Simulation summary

Q: What does vdW-DF-C09 give for a 2D form of S2Sb4SeTe3 (Cm, #8) (thickness of 3 layers)?
A: The calculated VBM–CBM gap is 0.00 eV.

Q: What does N12-SX give for the (010) surface of magnesium niobium oxide Mg2Nb2O7 (C2/m, #12) (film 8.7 angstroms in thickness)?
A: The calculated VBM–CBM gap is 5.54 eV.

Q: What does HSE06 hybrid DFT give for Zr2NbPd (P4/mmm)?
A: The calculated VBM–CBM gap is 0.00 eV.

Task: estimate the HSE06 hybrid DFT result for BaNi3Ga2 (P-1).
Answer: calculated VBM–CBM gap 0.00 eV

Q: What does HISS give for the (100) surface of Zr4ZnIn intermetallic (C2/m, #12) (film 14.6 angstroms in thickness)?
A: The calculated VBM–CBM gap is 0.00 eV.

Q: What does SCAN+rVV10 give for AsIn3NSb (Cm, #8)?
A: The calculated VBM–CBM gap is 0.00 eV.

Q: What does HSE06 hybrid DFT give for the (001) surface of CoCu2Al8 intermetallic (C2/m, #12) (film 9.9 angstroms in thickness)?
A: The calculated VBM–CBM gap is 0.00 eV.

Task: estimate the revTPSS result for the (11-20) surface of Pb2SSnTe2 (P-3m1, #164) (film 8.8 angstroms in thickness).
Answer: calculated VBM–CBM gap 0.83 eV

Task: estimate the DFT (PBEsol) result for a (110)-oriented film of TiAu2Al intermetallic (thickness ≈ 9 Å, Tl substituted for the outermost Al).
Answer: calculated VBM–CBM gap 0.00 eV

Task: estimate the HSE12 result for the (100) surface of calcium platinum aluminum silicide CaPt2AlSi (P4/nmm, #129) (film 12.4 angstroms in thickness).
Answer: calculated VBM–CBM gap 0.00 eV

Q: What does HSE06 hybrid DFT give for the (11-20) surface of zinc tungsten nitride ZnWN2 (P63/mmc, #194) (film 5.8 angstroms in thickness)?
A: The calculated VBM–CBM gap is 0.64 eV.

Q: What does HSE06 hybrid DFT give for a (100)-oriented film of nickel germanide Ni3Ge (thickness ≈ 9 Å, Ru substituted for the outermost Ni)?
A: The calculated VBM–CBM gap is 0.00 eV.

Task: estimate the PBEsol+DMFT result for the (001) surface of Ti2CrCN2 (Immm) (13.3 Å film).
Answer: calculated VBM–CBM gap 0.00 eV

Task: estimate the WC result for BaBi4CaSr2Zn2 (Cm, #8).
Answer: calculated VBM–CBM gap 0.00 eV

Q: What does HSE06@PBE give for a 2D form of δ-GaSe (P63mc, #186) (thickness of 2 layers)?
A: The calculated VBM–CBM gap is 2.35 eV.
As measured, GaSe (P63mc) has a band gap of 3.5 eV (film, 1 layer, 77 K, scanning tunnelling spectroscopy).

Task: estimate the TM result for the (100) surface of Cs2SnCl2I2 (I4/mmm) (13.8 Å film).
Answer: calculated VBM–CBM gap 1.88 eV
When bulk Cs2SnCl2I2 (I4/mmm) is measured, the optical gap is 2.62 eV (powder, diffuse reflectance).

Q: What does HISS give for the yttrium bismuth selenide Y5Bi4Se (I4/m, #87)?
A: The calculated VBM–CBM gap is 0.00 eV.

Task: estimate the r²SCAN+SOC result for the palladium indium antimonide Pd6InSb (I4/mmm, #139).
Answer: calculated VBM–CBM gap 0.00 eV

Q: What does HISS+SOC give for Ca2LaO6Sb (P21/c, #14)?
A: The calculated VBM–CBM gap is 6.28 eV.

Task: estimate the r2SCAN meta-GGA result for a (110)-oriented film of ruthenium boride RuB2 (thickness ≈ 7 Å, C substituted for the outermost B).
Answer: calculated VBM–CBM gap 0.00 eV

Task: estimate the HSE12s result for a (001)-oriented film of magnesium palladium arsenide MgPd2As (with a thickness of about 8 Å, orientation given in the ordered crystal's own axes).
Answer: calculated VBM–CBM gap 0.00 eV

Q: What does DFT (PBEsol) give for the (110) surface of potassium sodium rhodium fluoride K2NaRhF6 (Fm-3m, #225) (film 11.8 angstroms in thickness)?
A: The calculated VBM–CBM gap is 1.55 eV.

Task: estimate the GW (G₀W₀@r²SCAN) result for the magnesium arsenide MgAs4 (P21/c, #14).
Answer: calculated VBM–CBM gap 0.73 eV

Task: estimate the HISS result for a 2D form of AsBrS (P21/m, #11) (thickness of 2 layers).
Answer: calculated VBM–CBM gap 2.34 eV
Experimentally, bulk AsBrS (phase not stated) has an optical gap of 2.67 eV (absorption edge).

Task: estimate the HSE06 hybrid DFT result for B2GeNb4Sn (P-6m2, #187).
Answer: calculated VBM–CBM gap 0.00 eV

Q: What does r²SCAN+SOC give for the (10-10) surface of calcium lanthanum telluride CaLa2Te3 (P-3m1, #164) (film 7.8 angstroms in thickness)?
A: The calculated VBM–CBM gap is 0.00 eV.

Q: What does LDA (VWN) give for the (110) surface of NbRu2Fe intermetallic (P4/mmm, #123) (film 4.4 angstroms in thickness)?
A: The calculated VBM–CBM gap is 0.00 eV.

Task: estimate the sX-LDA result for the (001) surface of strontium lead fluoride SrPb2F6 (Immm, #71) (film 12.4 angstroms in thickness).
Answer: calculated VBM–CBM gap 5.35 eV

Q: What does HISS give for Zr5VRu4 intermetallic (P4/mmm, #123) (remark: not the ground state; doubtful)?
A: The calculated VBM–CBM gap is 0.00 eV.

Q: What does optPBE-vdW give for a (001) film of CeSbTe (about 9 Å thick, with S for the outermost Te)?
A: The calculated VBM–CBM gap is 0.00 eV.

Task: estimate the HSE06 hybrid DFT result for a (100)-oriented film of AsFSrZn (thickness ≈ 8 Å, Bi substituted for the outermost As).
Answer: calculated VBM–CBM gap 0.71 eV

Task: estimate the r2SCAN meta-GGA result for Pt3Cu2 intermetallic (R-3m, #166).
Answer: calculated VBM–CBM gap 0.00 eV